Computed values

Stillinger-Weber (force field) gives ZnCd3Te4 (P-43m) an energy of mixing ΔE_mix (reference states: CdTe and ZnTe, both in space group F-43m) of 7.734 meV per atom. r²SCAN gives B2 AgSc a DOS near E_F (about ±0.2 eV) of 0.709 states/eV per atom, a ħω_p (directional average) of 5.388 eV and a ρ_0λ averaged over transport directions of 9.857 10⁻¹⁶ Ω m². GGA-PBEsol gives HfPt2Sn (Fm-3m, No. 225) (remark: without LO-TO splitting) a highest-frequency Γ mode without LO–TO splitting of 142 cm^-1. Measurements on Cu (Fm-3m) find a volume of 11.81 Å³/atom (diffraction). MEAM (force field) gives fcc copper a V/N of 11.8 Å3/atom. GGA-PBEsol gives ε-tantalum nitride (P-62m, No. 189) (strained +4.5% in shear between [11-20] and [1-100]) a DOS near E_F (about ±0.2 eV) of 0.101 states/eV per atom, a ħω_p (directional average) of 3.239 eV, a ρ_0λ averaged over transport directions of 34.55 10⁻¹⁶ Ω m², a ΔE vs. the undeformed cell of 11.86 meV per atom and a stress in shear of 7.487 GPa. MACE-MPA-0 (machine-learned potential) gives Al2RhTa (P4/mmm, No. 123) an isotropic shear modulus μ (Hill approximation) of 59.93 GPa, a VRH Young's modulus of 162.2 GPa, a second-order elastic constant C11 of 248.1 GPa, a second-order elastic constant C12 of 159.1 GPa, a second-order elastic constant C13 of 166.9 GPa and a second-order elastic constant C33 of 191.3 GPa. HSE06@PBE gives La2O2Te (lanthanum oxytelluride) (I4/mmm, No. 139) a calculated E_g of 3.05 eV. GGA-PBEsol predicts that SiW (Pm-3m, No. 221) (fixed RuSi cell) has a DOS near E_F (about ±0.2 eV) of 0.949 states/eV per atom and a Fermi velocity averaged over the Fermi surface of 5.328 10⁵ m/s. r²SCAN predicts that gray tin (tin) ((001) plane strained biaxially by +1.5%) has a DOS near E_F (about ±0.2 eV) of 0.037 states/eV per atom, a ΔE vs. the undeformed cell of 3.290 meV per atom and an average in-plane stress (tensile positive) of 0.966 GPa. PET-OMat-S (machine-learned potential) predicts that Ti2CS (P63/mmc) (+2% biaxial strain in the (0001) plane, other dimensions held) has a ΔE vs. the undeformed cell of 12.55 meV per atom and an average in-plane stress (tensile positive) of 7.756 GPa. HSE gives AsCdLi (F-43m, No. 216) (fixed LiZnAs cell) a calculated E_g of 1.44 eV. GGA-PBEsol predicts that TaW2 (I4/mmm, No. 139) has a second-order elastic constant C13 of 192.6 GPa, a second-order elastic constant C33 of 455.6 GPa, a second-order elastic constant C44 of 122.5 GPa, a Poisson's ratio (Hill) of 0.304, a longitudinal sound velocity v_l (polycrystalline) of 4.943 km/s and a transverse acoustic velocity v_T in polycrystalline form of 2.625 km/s. GGA-PBEsol gives Ta2WCN2 (P-6m2) (remark: without LO-TO splitting) a highest-frequency Γ mode without LO–TO splitting of 711 cm^-1. bond-order (force field) gives zinc blende gallium arsenide (strained +1.5% in shear between [110] and [001]) a ΔE vs. the undeformed cell of 0.764 meV per atom and a stress in shear of 0.723 GPa. In experiments on TaC (Fm-3m), the bulk modulus is 330 GPa (298 K, isothermal). GGA-PBEsol gives rock salt tantalum carbide (Fm-3m, No. 225) a K_0 of 346 GPa. r²SCAN predicts that AgAuInPd (P3m1, No. 156) has a V/N of 20.6 Å3/atom.